Computed values

Q: What does HSE06+D3(BJ) give for neutral antisite C on the Ge sublattice in a sheet of GeC (32-atom cell)?
A: The electron affinity is 2.94 eV.

Q: What does PBE+D3(BJ) give for an atomically thin sheet of Bi₂SSeTe (R3m, rhombohedral) (2 layers) (remark: doubtful)?
A: The valence band maximum below the vacuum level is 5.76 eV.

Q: What does DFT (PBEsol) give for a neutral Li interstitial in Li8PbO6 (R-3) (30-atom cell) (remark: doubtful)?
A: The total magnetic moment per cell is 0.123 μB and the largest atomic spin magnetic moment is 0.031 μB.

Task: estimate the DFT (PBEsol) result for an Al₂CuCo(110) slab (P4/mmm, tetragonal) (8.0 Å film).
Answer: DOS within ~0.2 eV of EF 0.537 states/eV per atom, DOS spin polarization near EF -4.51 % and largest atomic spin magnetic moment 0.215 μB

In the lab, Nb2O5 (C2/c) shows a volume of 11.91 Å³/atom (diffraction).
Q: What does PET-MAD-S 1.6 (machine-learned potential) give for Nb2O5 (Pmmn)?
A: The cell volume per atom is 14.0 Å³ per atom.

Q: What does DFT (PBEsol) give for a Nb atom occupying a Ti lattice site (site 5 of 5) in Ti₇TaSi₈ (Pmmm, orthorhombic) (1 in 14)?
A: The DOS within ~0.4 eV of EF is 0.593 states/eV per atom.

Task: estimate the LAK result for neutral antisite Mo on the Ta sublattice (site 1 of 2) in ordered TaW₀.₅Mo₀.₅P₂ (Cm, monoclinic) (24-atom cell).
Answer: DOS within ~0.4 eV of EF 0.420 states/eV per atom

Q: What does DFT (PBEsol) give for an atomically thin sheet of CdAsO₃?
A: The mean in-plane stiffness (2D Young's modulus) is 60.52 N/m.

Task: estimate the r2SCAN+rVV10 result for the (100) surface of TiNiSi2 (Pmn21) (9.5 Å film) (remark: doubtful: it includes the strain energy of another functional's geometry).
Answer: surface energy per unit area 1.68 J/m^2

When undoped Al2O3 (hR10, R-3c) is measured, the band gap is 8.7 eV (ceramic, >99% purity).
Task: estimate the hybrid DFT (HSE06) result for a Ge atom occupying an Al lattice site (5-fold site) in Al₂O₃ (R3m, rhombohedral) (1 in 14).
Answer: calculated maximum gap around the Fermi energy 3.449 eV, calculated energy gap between occupied and unoccupied states 0.693 eV and largest atomic spin magnetic moment 0.304 μB

Q: What does vdW-DF-cx give for a Sn atom occupying a Sb lattice site (next to 4 Al) in ordered Ga₀.₂₅Al₀.₇₅P₀.₂₅Sb₀.₅As₀.₂₅ (Pm, monoclinic) (1 in 8) (remark: doubtful: it includes the strain energy of another functional's geometry)?
A: The energy of substitution is 1.10 eV.

Task: estimate the DFT-LDA result for neutral antisite Hf on the Zr sublattice (site 1 of 2) in ordered Hf₀.₂₅Zr₀.₇₅O₂ (P4̄m2, tetragonal) (48-atom cell).
Answer: calculated maximum gap around the Fermi energy 4.087 eV and calculated energy gap between occupied and unoccupied states 4.087 eV

Q: What does DFT-LDA give for a CaC2-type LaC₂(001) slab (6.5 Å film) (remark: doubtful: it includes the strain energy of another functional's geometry)?
A: The surface energy per unit area is 1.04 J/m^2.

Task: estimate the DFT (PBEsol) result for a SiC(100) slab (Ama2, orthorhombic) (4.3 Å film).
Answer: mean NN distance 1.739 Å, slab thickness between the outermost nuclei 4.277 Å and shortest interatomic contact 1.544 Å

Q: What does HSE03 give for the (100) surface of SiGe (Pmma) (9.9 Å film, hydrogen-capped)?
A: The calculated Eg (direct) is 1.601 eV.

Q: What does SevenNet-l3i5 (machine-learned potential) give for the neutral Ga vacancy in Ga₂AlAs₃ (I4̄m2, tetragonal) (54-atom cell, from the pure elements)?
A: The defect formation enthalpy ΔHf is 2.04 eV.

Task: estimate the DFT (PBE) result for an AuNaTe(112̄0) slab (P6₃/mmc, hexagonal) (7.1 Å film).
Answer: calculated bandgap energy 1.43 eV

Q: What does revTPSS give for tetragonal AlPt₃ (P4/mbm, tetragonal)?
A: The DOS within ~0.4 eV of EF is 0.537 states/eV per atom.

Task: estimate the PBE+D3(BJ) result for the neutral P vacancy (site 1 of 5) in GaB₄P₅ (Cm, monoclinic) (30-atom cell).
Answer: largest atomic spin magnetic moment 0.532 μB

Q: What does DFT (PBEsol) give for Ta2Mo2CN (I-4m2)?
A: The cell volume per atom is 12.6 Å³ per atom.

Q: What does DFT (PBEsol) give for a neutral O vacancy (site 3 of 3) in a sheet of H2Al2SO3 (32-atom cell) (remark: doubtful)?
A: The valence band maximum below the vacuum level is 2.98 eV.

Task: estimate the DFT (PBEsol) result for a Ba₂N(112̄0) slab (R3̄m, rhombohedral) (5.9 Å film).
Answer: work function Φ 2.15 eV

Q: What does PBE+rVV10L give for a HfO₂(100) slab (P4₂/nmc, tetragonal) (5.3 Å film) (remark: doubtful: it includes the strain energy of another functional's geometry)?
A: The surface energy per unit area is 1.94 J/m^2.

Task: estimate the DFT (PBEsol) result for a neutral C interstitial in CsCl-type SiRu (32-atom cell) (remark: doubtful).
Answer: DOS within ~0.4 eV of EF 0.279 states/eV per atom